DFT results

[LDA] hexagonal ZnS: polycrystalline shear modulus in the Voigt-Reuss-Hill approximation = 36.66 GPa, E_Hill = 96.36 GPa, elastic constant C11 = 137.8 GPa, elastic constant C12 = 65.82 GPa, elastic constant C13 = 51.84 GPa [lab value: shear modulus = 33.3 GPa (single crystal), Young's modulus = 87.3 GPa (single crystal), C11 = 131.2 GPa, C12 = 60 GPa (wurtzite (2H), single crystal, 298 K), C13 = 50.9 GPa]
[PBE] BaHfO2 (R3m) (remark: doubtful): N(E) within ~0.2 eV of EF = 0.217 states/eV per atom
[rev-vdW-DF2] MgGe2SnSe5 (P3m1) (remark: doubtful): ⟨dNN⟩ = 2.698 Å, unit-cell edge length c = 15.41 Å
[PET-OMat-S (machine-learned potential)] VMo3N4 (P-3m1), -1% biaxial strain in the (0001) plane: strain energy per atom = 4.280 meV atom⁻¹, avg. in-plane stress (+ = tension) = -7.166 GPa
[r²SCAN] HfZrNbN3 (I4mm), (110) in-plane biaxial strain of +1%: εzz (z normal to the (110) plane) = -0.380 %
[EAM (force field)] Ti3Cu2Al2 (I4mm), (001) in-plane biaxial strain of -4.5% (remark: doubtful: it relaxed to a cell whose proportions differ from the given one's by over 8%): V/N = 15.5 Å³ per atom
[PBE+D3(BJ)] Ga5Al3Se8 (P3m1), (0001) in-plane biaxial strain of +3%: electron band mass = 0.11 m_e
[HSE06@PBE] InGaN2 (P3m1), (0001) in-plane biaxial strain of +1%: calculated smallest valence-to-conduction band gap at the same k-point = 1.133 eV [lab value: In0.5Ga0.5N (alloy, wurtzite, P63mc): band gap = 1.75 eV (film, 295 K, optical absorption)]